Computed values

scheelite-type barium molybdate(VI) (I41/a, tetragonal) | r²SCAN | bulk modulus: 63 GPa; vs experimental value: bulk modulus = 56 GPa (scheelite, high-pressure synchrotron powder X-ray diffraction)
tetragonal Ca2Pt4Zn3Ga (P-4m2, tetragonal) | r²SCAN | bulk modulus: 110 GPa
Zr8Pt3Ag (P4/mmm) | r²SCAN | bulk modulus: 134 GPa
tetragonal Au6ZnIn (P4/mmm, tetragonal) | r²SCAN | bulk modulus: 135 GPa
perovskite LiEuH3 | r²SCAN | bulk modulus: 49 GPa
orthorhombic MnFe6Co5 (Cmmm, orthorhombic) | r²SCAN | bulk modulus: 180 GPa
rhombohedral NiIrF6 (R-3, rhombohedral) | r2SCAN+U | bulk modulus: 44 GPa
orthorhombic CoMnCrO4 (Imma, orthorhombic) | r2SCAN+U | bulk modulus: 190 GPa
hexagonal Pd7B3 (P63mc, hexagonal) | r²SCAN | bulk modulus: 188 GPa
rhombohedral Sc3Au2Al7 (R-3m, rhombohedral) | r²SCAN | bulk modulus: 105 GPa
tetragonal VW5Al2 (P-4m2, tetragonal) | r²SCAN | bulk modulus: 253 GPa
HfZrNi4Ga2 (P-6m2) | r²SCAN | bulk modulus: 170 GPa